First-principles data

| compound | space group | theory | result | measured |
|---|---|---|---|---|
| LiFeO₂ | #166 | r²SCAN+U | heat of formation -1.7 eV atom⁻¹ | LiFeO2 (alloy, Fm-3m): formation enthalpy = -750.7 kJ/mol, or -1.945 eV/atom (solution calorimetry) |
| AlVMo₂O₆ | #155 | DFT-r2SCAN | ρ 6.03 g cm⁻³; decomposition energy ΔEd (compound minus competing phases) 53 meV/atom; E_coh per atom 6.04 eV atom⁻¹ | - |